DFT results

LDA+SOC gives SbSAt (P21/m) a volume of 32.4 Å³/atom.
r2SCAN+D3(BJ) predicts that As3AlN4 (R3m) has a volume of 15.4 Å³/atom.
optB88-vdW predicts that BaCu2P2 (I4/mmm) has a volume of 19.4 Å³/atom.
GGA-PBEsol predicts that rock-salt HfC (Fm-3m) (+3% biaxial strain in the (111) plane) has a volume of 12.8 Å³/atom.
GGA-PBEsol gives Cd2Sn2As2BiSb (No. 5) a volume of 31.6 Å³/atom.
r2SCAN+D3(BJ)-ATM gives AgCuMgSnTe4 (No. 82) a volume of 31.3 Å³/atom.
HISS gives Pt2Co3 (No. 166) a volume of 13.9 Å³/atom.
SOGGA11 predicts that TiPd2 (No. 139) (-2% uniaxial strain along [001]) has a volume of 15.6 Å³/atom.
HSE predicts that Nd2BiO2 (No. 139) has a volume of 22.8 Å³/atom.
r²SCAN gives Ag2AuCu5 (No. 65) a volume of 13.7 Å³/atom.
OFR2 predicts that L10 CoPt (P4/mmm) has a volume of 13.0 Å³/atom. Experiment gives it a volume of 13.34 Å³/atom (diffraction).
GGA-PBEsol gives BaSeBr (No. 71) (-1.5% uniaxial strain along [010]) a volume of 35.0 Å³/atom.
HISS+SOC predicts that Ba3BeN2S (No. 123) has a volume of 24.1 Å³/atom.
GGA-PBEsol predicts that TaHfMo2P4 (No. 38) has a volume of 15.2 Å³/atom.
r2SCAN0+SOC gives lutetium disilicate (No. 227) a volume of 9.6 Å³/atom. Experiment gives Lu2Si2O7 (C2/m) a volume of 12.51 Å³/atom (293 K, diffraction).
HSE gives Ge5SSe4 (No. 12) a volume of 21.7 Å³/atom.